Simulation summary

r2SCAN+rVV10 gives Rb2Ag2HfS4 in C222, orthorhombic a shear modulus of 14 GPa and an elastic modulus of 37 GPa. r2SCAN+rVV10 predicts that BaPtSb in P-6m2 has a shear modulus of 25 GPa and an elastic modulus of 68 GPa. DFT (r2SCAN) predicts that SnO2 in Pbcn has a shear modulus of 96 GPa and an elastic modulus of 248 GPa. Measurements on SnO2 (P42/mnm) find a shear modulus of 101 GPa (single crystal, Voigt-Reuss-Hill average of ultrasonic elastic constants) and a Young's modulus of 230 GPa (typical, dense ceramic). TASK predicts that CdBeGe2N4 in I-4, tetragonal has a calculated energy gap of 2.68 eV. DD-r2SCANH with spin-orbit coupling gives chalcopyrite BeSnP2 an offset of the lowest direct gap above the band gap computed with DD-r²SCANH of 0.17 eV. hybrid DFT (HSE06) predicts that TmBiO3 in R3c has a mean atomic volume of 15.7 Å³ per atom. DFT (r2SCAN) predicts that the (110) surface plane of CrCoGa2 in Fm-3m, cubic has an E_ads of CH3 (r2SCAN) of 0.79 eV. DFT (r2SCAN) gives NiSn(BO3)2 in R-3, rhombohedral a K0 of 178 GPa. DFT (r2SCAN) gives a neutral N vacancy in Mg2ZnBN3 in P63/mmc a vacancy-induced Δμ_tot of 0.59 μB. r2SCAN+rVV10 gives a neutral tellurium vacancy (VTe) in ZnBe3Te4 in P-43m, cubic a vacancy-induced Δμ_tot of 0.00 μB. DFT (r2SCAN) predicts that HoGa in Cmcm, orthorhombic has a ρ of 8.38 g/cm3, an energy relative to the most stable decomposition products of -43 meV atom⁻¹ and an electronic density of states at the Fermi level N(EF) of 0.54 per eV per atom. the study of a defect (r2SCAN, against HSE06's band edges) gives magnesium incorporated on the scandium sublattice (MgSc) in scandium sesquiselenide (Sc2Se3) in Fddd, orthorhombic an E_form (mid-gap Fermi level, growth conditions favoring the defect) of 0.20 eV. DFT (r2SCAN) predicts that Cd2UO5 in C2/c, monoclinic has a degree of elongation of the equilibrium particle shape of 1.07, a flatness of the equilibrium crystal habit of 1, a percentage of total facet area from the dominant form in the equilibrium morphology of 49 %, a Wulff-averaged surface energy of 0.732 J/m2, an E_form (5 nm NP) of -2.193 eV atom⁻¹ and a sphericity of the Wulff shape of 0.88. G₀W₀@r2SCAN (with r2SCAN's spin-orbit coupling added) gives LiBiBr4 in P2/c a calculated minimum direct band gap (G0W0+SOC) of 3.56 eV and a calculated direct QP gap minus fundamental QP gap (G_0W_0, SOC included) of 0.18 eV. band alignment (HSE06, as a correction to r2SCAN+rVV10) gives the (110) surface plane of thallium tantalum selenide (Tl3TaSe4) in I-43m, cubic a lowest carrier injection barrier from GaAs calculated with the HSE06 hybrid functional of 0.31 eV, a HSE06 valence band offset (hole barrier) from GaAs at the most stable surface of 0.31 eV and a HSE06 CBO vs. GaAs at the lowest-energy facet of 1.03 eV. DFT (r2SCAN) gives gallium(III) nitride (GaN) (no spin) a ΔEf of -0.65 eV atom⁻¹. In experiments on GaN (P63mc), the formation enthalpy is -100 kJ/mol. DFT (r2SCAN) predicts that a neutral nickel vacancy (VNi) in Co5Ni7 in P4/mmm, tetragonal has a vacancy-induced Δμ_tot of -0.33 μB. DFT (r2SCAN) gives BiInTa2O8 in P2/c a mean atomic volume of 12.7 Å³ per atom. DFT (r2SCAN) gives Ti4Ga2AlGe5 in I-4m2, tetragonal a shear modulus of 85 GPa and an elastic modulus of 205 GPa. DFT (r2SCAN) predicts that MnIr4 in I4/m has a ρ of 19.52 g/cm3, an energy relative to the most stable decomposition products of 17 meV atom⁻¹, a cohesive energy (E_coh) of 6.54 eV atom⁻¹ and an electronic density of states at the Fermi level N(EF) of 0.77 per eV per atom. r2SCAN+U predicts that O3-sodium ferrite has a largest site-resolved magnetic moment of 4.03 μB, a μ0M of 0.00 T and an energy advantage of parallel spin alignment over the best alternative arrangement of -1 meV per magnetic atom. In the lab, it shows a saturation moment per atom of 1.25 μB (in a saturating field, pulsed-field magnetization to 25 T). In the lab, NaFeO2 (β, Pna21) shows an ordered moment of 4.2 μB (for Fe, 290 K). hybrid DFT (HSE06) gives La3TlO in Pm-3m a calculated energy gap of 0.00 eV. DFT (r2SCAN) gives Ag4In in I4/m a shear modulus of 23 GPa and an elastic modulus of 65 GPa. DFT (r2SCAN) gives PbZrO4 in I41/a, tetragonal a degree of elongation of the equilibrium particle shape of 1, a flatness of the equilibrium crystal habit of 1.3, a percentage of total facet area from the dominant form in the equilibrium morphology of 40 %, a Wulff-averaged surface energy of 1.071 J/m2, an E_form (5 nm NP) of -2.200 eV atom⁻¹ and a sphericity of the Wulff shape of 0.92. DFT (r2SCAN) gives Ca2ZnN in Cmcm, orthorhombic a K0 of 47 GPa. B3LYP gives Y4ScIn3(AsO4)8 in I-42m a mean atomic volume of 12.9 Å³ per atom. DFT (r2SCAN) gives CaMg2As2 in P-3m1, trigonal an ion-clamped dielectric constant (r²SCAN) of 7.67. DFT (r2SCAN) gives the (331) surface plane of Co2TiSi in Fm-3m, cubic a surface energy per unit area of 2.66 J/m2. r2SCAN+rVV10 gives Cs2Sr3Cl8 in C2/m, monoclinic a total (electronic + ionic) dielectric constant of 4.6. the study of a defect in HSE06 (with r2SCAN's lattice and size correction) gives polonium incorporated on the bismuth sublattice (PoBi) in Bi2(SeO3)2(SeO4) in C2/c, monoclinic an EA − E_VBM of the defect (HSE06) of 2.49 eV, a deepest defect level from the nearest band edge (HSE06) of 2.49 eV and an EC − ED of the dopant (HSE06) of 2.63 eV. DFT (r2SCAN) gives the (111) surface plane of Sc2ZrAg in Fm-3m, cubic a surface energy per unit area of 1.39 J/m2. vdW-DF3-opt2 gives MgZn2Te3 in Cc, monoclinic a ΔEf of -0.56 eV atom⁻¹.